DFT results

At the PET-MAD-S 1.6 (machine-learned potential) level, rock-salt strontium sulfide shows a K0 of 53 GPa. In experiments on SrS (Fm-3m), the bulk modulus is 58 GPa (powder).
According to PET-MAD-S 1.6 (machine-learned potential), IrNb2Pd [P4/mmm, #123] has a K0 of 210 GPa.
At the PET-OMat-S (machine-learned potential) level, Cl6KMgSb [P312, #149] shows a K0 of 15 GPa.
According to DFT-PBEsol, Cd4MgS8Zn3 [Cm, #8] has a K0 of 65 GPa.
At the DFT-PBEsol level, ordered BaTe0.75Se0.25 [Im-3m, #229] shows a K0 of 38 GPa.
According to DFT-PBEsol, NiCo3Al2 [P4/mmm] has a K0 of 199 GPa.
At the hybrid DFT (HSE06) level, ordered Ba0.75Ca0.25S [Cmmm, #65] shows a K0 of 47 GPa.
According to PET-OMat-S (machine-learned potential), Ti4Rh2Pt2Cu3AgAl4 [I-42m] has a K0 of 157 GPa.
At the MEAM (force field) level, Co4MnNi4 [I4/mmm, #139] shows a K0 of 195 GPa.
According to DFT-PBEsol, Hf3Ti3Ge2Si [P-62m] has a K0 of 148 GPa.
According to DFT (r2SCAN), InV2 [I4/mmm, #139] has a K0 of 145 GPa.
According to optB88-vdW, GaSe (gallium selenide) [Fm-3m, #225] has a K0 of 56 GPa. Experimentally, GaSe (P-6m2) has a bulk modulus of 34 GPa (give or take 2, by compression).
According to MACE-MPA-0 (machine-learned potential), In2Rh3Ti [P4/mmm, #123] has a K0 of 134 GPa.
According to DFT (r2SCAN), Br6CsSbSn [P312, #149] has a K0 of 10 GPa.
At the SevenNet-0 (machine-learned potential) level, FePdPt5 [Cm, #8] shows a K0 of 212 GPa.
At the PET-OMat-S (machine-learned potential) level, C2Hf2N3Zr3 [I4/mmm, #139] shows a K0 of 237 GPa.
At the EAM (force field) level, Mo2PtTi3 [Cmmm, #65] shows a K0 of 173 GPa.
At the DFT-PBEsol level, Ga6Mn5 [Immm, #71] shows a K0 of 128 GPa.
At the PET-OMat-S (machine-learned potential) level, Ag2Au2BaSe8Sn2Sr [P2, #3] shows a K0 of 26 GPa.
According to PET-OMat-S (machine-learned potential), MoO5Zr [C2/c, #15] (remark: doubtful: it relaxed to a cell whose proportions differ from the given one's by over 8%) has a K0 of 53 GPa.
According to SevenNet-0 (machine-learned potential), ilmenite-type zinc metagermanate [R-3, #148] has a K0 of 163 GPa.
At the DFT-PBEsol level, Ag8As [I4/mmm, #139] shows a K0 of 115 GPa.
According to DFT-PBEsol, CNVZr [R-3m, #166] has a K0 of 280 GPa.
According to PET-OMat-S (machine-learned potential), Ta2NiPd11Al2 [I4/mmm] has a K0 of 175 GPa.
According to hybrid DFT (HSE06), MoZn2Zr3 [Cmmm, #65] has a K0 of 118 GPa.
At the DFT-PBEsol level, TaNbC2 [I41/amd] shows a K0 of 333 GPa.
According to rVV10, Ta2Te3 [P21/m, #11] has a K0 of 39 GPa.
According to DFT-PBEsol, Pd3Ta [P63/mmc, #194] has a K0 of 237 GPa.
At the MACE-MPA-0+D3(BJ) (machine-learned potential) level, Al6P5Sb [C2] shows a K0 of 95 GPa.
At the DFT-PBEsol level, ordered Mg0.2Cd0.8S [I-4m2, #119] shows a K0 of 60 GPa.
At the PET-OMat-S (machine-learned potential) level, Hf2CuGe [P21/m] shows a K0 of 131 GPa.
According to DFT (r2SCAN), In4PAsSb2 [Amm2] has a K0 of 51 GPa.